Simulation summary

Calculations on Ba2BiTaO6 in R-3 (+2% biaxial strain in the (10-10) plane) with HSE06 hybrid DFT (remark: doubtful: the cells may differ in a second way, such as a distortion that only some of them made, so their differences needn't come from the stated change) yield a calculated smallest direct gap of 3.502 eV. Experiment gives Ba2BiTaO6 (R-3) a band gap of 3.2 eV (film, 40 nm, optical absorption). With DSH, we obtain for CdHe2TiF6 in Fm-3m, No. 225 a calculated smallest direct gap of 10.94 eV. With HSE06 hybrid DFT, we obtain for HP3-SiS2 (-1.6% equibiaxial strain in (001)) a calculated smallest direct gap of 4.260 eV. Calculations on PtPdSe4 in P21/c with HSE06 hybrid DFT yield a calculated smallest direct gap of 1.520 eV. With r2SCAN meta-GGA, we obtain for YNbS4 in P2/c (on the lattice of LaNbS4) a calculated smallest direct gap of 1.279 eV. Calculations on Mg4NaSb3 in R-3m, No. 166 with GW (G₀W₀@HSE06) yield a calculated smallest direct gap of 1.833 eV. Calculations on NbAlBa2O6 in Fm-3m, No. 225 (-1.2% [111] uniaxial strain) with DSH yield a calculated smallest direct gap of 5.540 eV. With r2SCAN0, we obtain for stannite SnZnCu2S4 a calculated smallest direct gap of 2.028 eV. With M06-2X, we obtain for Ga2AuCuS4 in I-4, No. 82 (in the CuAuAl2S4 lattice) a calculated smallest direct gap of 4.766 eV. With sX-LDA, we obtain for HfSSe in P-3m1, No. 164 a calculated smallest direct gap of 1.911 eV. Calculations on PbAg2O2 in C2/c, No. 15 (+1.2% equibiaxial strain in (010)) with DD-PBE0 yield a calculated smallest direct gap of 2.578 eV. Calculations on Ga4Al2P3As3 in P-4m2 (+4.5% uniaxial strain along [100]) with r2SCAN meta-GGA yield a calculated smallest direct gap of 1.312 eV. With HSE06 hybrid DFT, we obtain for KRb2CsH4 in P4/mmm, No. 123 (under biaxial strain of -4.5% in the (001) plane, other dimensions fixed) a calculated smallest direct gap of 3.102 eV, an energy relative to the unstrained cell of 12.43 meV/atom and a mean in-plane stress, positive in tension of -1.788 GPa. With WC, we obtain for zinc-blende InP in F-43m a calculated smallest direct gap of 0.497 eV. As measured, it has a band gap of 1.3 eV (300 K). Calculations on Ag2Al2STeSe2 in C2 (+1% biaxial strain in the (001) plane) with r2SCAN meta-GGA yield a calculated smallest direct gap of 1.789 eV. Calculations on LaSbO4 in C2/c, No. 15 with DFT (PBEsol) yield a calculated smallest direct gap of 2.405 eV. With HSE06 hybrid DFT, we obtain for Sr3SeTe2 in P-3m1, No. 164 a calculated smallest direct gap of 3.250 eV. With HSE06 hybrid DFT, we obtain for TiAg2MgS4 in I-42m, No. 121 a calculated smallest direct gap of 2.466 eV. Calculations on Ga5InB2P8 in R3m, No. 160 (in the InGa5B2As8 lattice) with HSE06 hybrid DFT yield a calculated smallest direct gap of 0.692 eV. With B3LYP, we obtain for CaCdAsCl in R-3m a calculated smallest direct gap of 2.211 eV. With HSE06 hybrid DFT, we obtain for AgLaSeTe in R-3m, No. 166 a calculated smallest direct gap of 2.288 eV and a hole mass (harmonic mean over directions) of 0.667 m_e. With HSE06 hybrid DFT, we obtain for Al4P2AsSb in R3m, No. 160 (+3% equibiaxial strain in (0001)) a calculated smallest direct gap of 1.282 eV. Calculations on ordered CdS0.5Te0.5 in I-42d, No. 122 with HSE06 hybrid DFT yield a calculated smallest direct gap of 1.582 eV. With DFT (PBEsol), we obtain for ordered BaSe0.25Te0.75 in Pmmm, No. 47 (-2.4% equibiaxial strain in (001)) a calculated smallest direct gap of 1.346 eV. Calculations on Ti3HfGe2C6 in P3m1, No. 156 with r2SCAN meta-GGA yield a calculated smallest direct gap of 1.222 eV. Calculations on KY2NbO6 in R3 with DD-RSH-CAM yield a calculated smallest direct gap of 7.029 eV. Calculations on NbZnLaSrO6 in P1, No. 1 with RS-DDH yield a calculated smallest direct gap of 5.398 eV. With TPSSh, we obtain for ordered RuAl0.75In2.25 in P1, No. 1 (+1.2% equibiaxial strain in (001)) a calculated smallest direct gap of 0.924 eV. Calculations on PbGeSi6 in R3m, No. 160 with MN12-SX yield a calculated smallest direct gap of 0.392 eV. With HSEsol, we obtain for Cs2LiScCl6 in P-3m1 (on the lattice of Cs2LiAlCl6) a calculated smallest direct gap of 5.418 eV. With GLLB-SC, we obtain for ordered Cs0.5Rb0.5Te in Pmc21, No. 26 (+2% equibiaxial strain in (001)) a calculated smallest direct gap of 2.322 eV. Calculations on Sn4Mg2S5Se in Pmm2, No. 25 with BEEF-vdW yield a calculated smallest direct gap of 0.712 eV.